Simulation summary

As2Se3 (space group C2/m), ultrathin sheet, 2-layer-thick film by PET-OMAD-S+D3(BJ) (machine-learned potential) -> cleaving energy 0.84 J m-2
MoN2Ti (space group P-6m2), (11-20) surface, 4.3-Å-thick slab by PBEsol -> density of states within about 0.2 eV of the Fermi energy 0.694 states/eV per atom
Ag2O, (111)-oriented film, ~8 Å thick by LDA -> CBM depth below vacuum 4.79 eV
GaInN2 (space group P3m1), (11-20) surface, 10.1-Å-thick slab by HSE06@PBE -> calculated band-gap energy 1.64 eV [experiment: In0.5Ga0.5N (alloy, wurtzite, P63mc): band gap = 1.75 eV (film, 295 K, optical absorption)]
CGeSi2 (space group R3m), (11-20) surface, 8.5-Å-thick slab by PBE+D3(BJ) -> density of states within about 0.2 eV of the Fermi energy 0.189 states/eV per atom
S2Se4Sn3 (space group Cm) by PBEsol -> effective mass of electrons 0.28 m0
LaNiBN (space group P4/nmm), (001) surface, 22.4 Å film by PBE -> mean nearest-neighbour distance 1.908 Å, slab thickness d between the centres of the outermost atoms 20.09 Å, minimum distance between any two atoms 1.443 Å
As2NbTa (space group Imm2) by PBEsol -> formation energy -0.68 eV/atom